Simulation summary

Crystal, Space group, System, expt., Method, Remark, Highest-frequency Γ mode without LO–TO splitting [cm⁻¹]
trigonal Ga5AlP2Sb4, P3m1, -, -, PBEsol, without LO-TO splitting, 346
NbPdSi, P-62m, -, -, PBEsol, without LO-TO splitting, 377
tetragonal Zr3V2Zn intermetallic, P4/mmm, constrained to the Zr3Ti2Zn lattice, -, HSE06, without LO-TO splitting, 250
Sn3Ge2C, I-4m2, -, -, HSE06, without LO-TO splitting, 466
tetragonal InSn intermetallic, P4/mmm, pressurized to 3 GPa, -, optB88-vdW, without LO-TO splitting, 97
YGaV2O8, I-4, -, -, r2SCAN, without LO-TO splitting, 857
Mg2HgPb, Fm-3m, -, -, r2SCAN, without LO-TO splitting, 157
rhombohedral In2Ga2P3As, R3m, -, -, PBEsol, without LO-TO splitting, 360
rhombohedral In3Al2P2Sb3, R3m, -, -, PET-MAD-S 1.6 (machine-learned potential), without LO-TO splitting, 426
tetragonal V3Ni2 intermetallic, I4/mmm, "uniaxial ε_[001] = +2%, ε⊥ = 0", -, r2SCAN, without LO-TO splitting, 292
Sr2CuO3, Immm, +1% biaxial strain in the (010) plane, -, r2SCAN, without LO-TO splitting, 541
cubic VPt3 intermetallic, Pm-3m, uniaxial [001] strain of +1.5%, -, PBEsol, without LO-TO splitting, 186
cubic BaSrZn intermetallic, F-43m, -, -, PBEsol, without LO-TO splitting, 99
NiTi martensite, -, -, -, PET-OMat-S (machine-learned potential), without LO-TO splitting, 239
chalcopyrite silver indium selenide, I-42d, -, "highest zone-centre phonon = 219 cm⁻¹ (single crystal, polarised far-infrared reflectivity at room temperature)", PET-MAD-S 1.6 (machine-learned potential), without LO-TO splitting, 203
SiO2, Cc, "+1.6% biaxial strain in the (010) plane, other dimensions held", unstrained SiO2 (P42/mnm): highest zone-centre phonon = 966.2 cm⁻¹ (Raman), r2SCAN, without LO-TO splitting, 1248
ZrTiHf2O8, Immm, -, -, r2SCAN, without LO-TO splitting, 802
tetragonal strontium platinum selenide (Sr2PtSe), P4/mmm, -, -, r2SCAN, without LO-TO splitting, 155
trigonal Na6OS2, P-3m1, -, -, HSE06, without LO-TO splitting, 408
orthorhombic InGa3P3As, Amm2, "uniaxial ε_[001] = +1%, ε⊥ = 0", -, PBEsol, without LO-TO splitting, 351
BAl2P3, Immm, -, -, PBEsol, doubtful: it relaxed to a cell whose proportions differ from the given one's by over 8%; without LO-TO splitting, 385
MoCr7, I4/mmm, -2% biaxial strain in the (001) plane, -, MACE-MPA-0 (machine-learned potential), without LO-TO splitting, 341
tetragonal CoCu5 intermetallic, P4/mmm, -, -, r2SCAN, without LO-TO splitting, 264
monoclinic indium gallium aluminum antimonide (In2GaAlSb4), Pm, -, -, LDA, without LO-TO splitting, 312